Calculated properties

crystal  space group  system  theory  atomic volume [Å3/atom]  lab value
BaPdTe  I41md  -  r²SCAN  30  -
Cu2NiAl3  P4/mmm  -  optB88-vdW  13  -
CaCrMnP2  I-4m2  +1.5% (100) biaxial strain  HSE  18  -
Cd4BiTeSBr  I-4m2  -  r2SCAN+SOC  26  -
BaSr2NbSn2O9  P3m1  -  HSE  14  -
AuAlSnS4  I-4  -  GGA-PBEsol  23  -
Li3Ba2SrP3  R32  -  r²SCAN  24  -
HfZrGe2O8  I-4m2  -3% biaxial strain in the (100) plane  r²SCAN  11  -
wurtzite CdTe  -  uniaxially strained by +0.5% along [0001]  optB88-vdW  37  unstrained CdTe (F-43m): volume = 34.01 Å³/atom (diffraction)
Zr4NiCo  I422  -  HSE  18  -
Fe4Al3  I4/mmm  -  r²SCAN  13  -
YTe  P4/nmm  -  optB88-vdW  29  YTe (Fm-3m): volume = 28.57 Å³/atom (diffraction)
NbRh5  Cmmm  -2.4% (001) biaxial strain  HSE  14  -
BiSF  Pnma  -  rVV10  20  -
Sr2Ag2PAs  P-6m2  -  TM  23  -
K2SCl4IBr  I4  -  GGA-PBEsol  28  -